How well do first-principles methods describe Ba2YBiO6 (Fm-3m)?

Volume: calculated: HSE06+D3 15.34 Å³/atom | experiment: 15.73 Å³/atom (diffraction)